Computed values

crystal, symmetry, case, expt., functional, remark, result
ZnN4H8Br2, C2/m, "+2% biaxial strain in the (001) plane, other dimensions held", -, r²SCAN, doubtful, hole mass (harmonic mean over directions) 1.456 m_e
rhombohedral Co₄GaGe₃, R3, under biaxial strain of +2% in the (11-20) plane, -, GGA-PBEsol, -, "density of states within about 0.2 eV of the Fermi level 0.712 states/eV per atom; spin polarisation near the Fermi level -52.48 %; largest spin moment on one atom 0.279 μB; mean in-plane stress, positive in tension 5.779 GPa"
rhombohedral Hg₂SeTe, R3m, under biaxial strain of +2% in the (10-10) plane, -, Stillinger-Weber (force field), -, "energy relative to the unstrained cell 5.154 meV/atom; mean in-plane stress, positive in tension 1.324 GPa"
cubic Cu₄ScY₃, Im-3m, under biaxial strain of -1% in the (111) plane, -, SevenNet-0 (machine-learned potential), -, "energy relative to the unstrained cell 1.298 meV/atom; mean in-plane stress, positive in tension -1.035 GPa"
cubic B₆Ba, Pm-3m, -, -, r²SCAN, doubtful: the gap is so narrow that the bands may be crossed or inverted, computed band gap 0.02 eV
cubic Cl₆K₂W, Fm-3m, -, -, GGA-PBE, -, density of states within about 0.2 eV of the Fermi level 1.239 states/eV per atom; shear modulus (Hill average) 5.95 GPa; Young's modulus (Hill average) 15.45 GPa; elastic constant C11 18.48 GPa; elastic constant C12 9.92 GPa; elastic constant C44 7.41 GPa
MnSnNP, P3m1, +0.5% uniaxial strain along [1-100], -, GGA-PBEsol, -, mean transverse strain -0.121 %
rhombohedral Al₃O₆Sc, R32, "R32 ordering, 50% unlike pairs", -, rigid-ion Morse (force field), -, bulk modulus 254 GPa
rhombohedral AgCrS₂, R3m, "under biaxial strain of +2% in the (0001) plane, other dimensions fixed", "unstrained AgCrS2 (R3m): ordered moment = 2.66 μB (for Cr, 1.5 K, neutron powder diffraction)", HSEsol, -, largest spin moment on one atom 2.827 μB
hexagonal Mo₂N₃W, P-6m2, -, -, PET-MAD-S 1.6 (machine-learned potential), without LO-TO splitting, highest zone-center phonon frequency 608 cm⁻¹
trigonal CGeSi₂, P3m1, -, -, PET-OMAD-S (machine-learned potential), -, volume 15.6 Å³ per atom
monoclinic HfN₈Si₅, Pm, -, -, DFT-LDA, -, mean distance from the Hf site to its 4 nearest neighbours 1.962 Å
monoclinic Ga₃N₆Sc₂Y, C2/m, -, -, GGA-PBEsol, -, lowest optical phonon at the zone centre (negative if imaginary) -186.1 cm⁻¹
rhombohedral HfO₄Zr, R-3m, at p = 1.5 GPa, -, SCAN, -, volume 10.7 Å³ per atom
monoclinic CoGe₄Ni₂Pd, Pm, -, -, r²SCAN+rVV10, -, density of states within about 0.2 eV of the Fermi level 0.304 states/eV per atom
ScAlN2, P4/mmm, -2% uniaxial strain along [100], -, RPBE, -, lowest optical phonon at the zone centre (negative if imaginary) -45.95 cm⁻¹